Computed values

LDA predicts that Na₂BeO₂ (Ibam) (compare: mixture) has a DFT-LDA atomic volume of 9.71 Å³ per atom and a LDA-calculated formation enthalpy ΔHf at 0 K of -2.144 eV atom⁻¹. In experiments on Na2BeO2 (P21), the volume is 11.89 Å³/atom (diffraction).